formula  space group  method  mean atomic volume [A^3/atom]  experimental value
triclinic LiAl(PO4)(OH)  P-1  r2SCAN+rVV10  8.8  volume 8.90 Å³/atom (diffraction)